At the DFT (PBE) level, CuIr (No. 123) shows a compression modulus of 228 GPa.

At the MACE-MPA-0+D3(BJ) (machine-learned potential) level, GeTeO4 (No. 65) shows a volume of 12 Å3/atom.

According to PET-OMAD-S (machine-learned potential), orthorhombic Ca2Si (No. 62) (under +5.4% shear between [100] and [010]) has an energy relative to the unstrained structure of 8.465 meV atom⁻¹ and a shearing stress of 1.899 GPa.

According to PET-OMat-S (machine-learned potential), V3Zr2Ba2O12 (No. 148) has a lowest ω_opt(Γ) (< 0 if imaginary) of -233.4 cm^-1.

According to DFT (PBE), CuO (No. 131) (remark: without LO-TO splitting) has a top zone-centre optical mode of 522 cm^-1. As measured, CuO (monoclinic tenorite, C2/c) has a highest zone-centre phonon of 633.5 cm⁻¹ (powder, in situ Raman).

According to r2SCAN meta-GGA, InSc4YN6 (No. 8) ((100) plane strained biaxially by -1%) has a d_max from N to its first coordination shell of 2.438 Å and an εzz (z normal to the (100) plane) of 0.717 %.

According to EAM (force field), PdCoFe2 (No. 47) has a volume of 12 Å3/atom.

At the PW91 level, Ni2Ge (P63/mmc) shows a volume of 12 Å3/atom.

At the HSE06 hybrid DFT level, ZnMg6O7 (No. 166) shows a calculated smallest direct gap of 5.376 eV.

According to DFT (PBEsol), β-NaS (external pressure of 4 GPa) (remark: doubtful) has a direction-averaged hole mass mh (harmonic mean) of 0.844 mₑ.

According to DFT-LDA, Cd2MgSSe2 (No. 44) ((001) plane strained biaxially by -2.4%) (remark: doubtful; without LO-TO splitting) has a top zone-centre optical mode of 358 cm^-1.

At the DFT-LDA level, NbFePb2O6 (No. 123) shows a volume of 12 Å3/atom.

According to DFT (PBEsol), a sheet of SbCl3 has an average electron effective mass of 0.70 mₑ.

At the r2SCAN+rVV10 level, VTaSc2O8 (No. 82) shows an E_f of -3.3 eV atom⁻¹.

According to r2SCAN meta-GGA, ordered Mg0.5Zn0.5O (No. 166) (remark: without LO-TO splitting) has a top zone-centre optical mode of 557 cm^-1.

According to DFT (PBE), CoNiSi2 (Pmn21) (+1% biaxial strain in the (001) plane) has a calculated bandgap energy of 0.0 eV.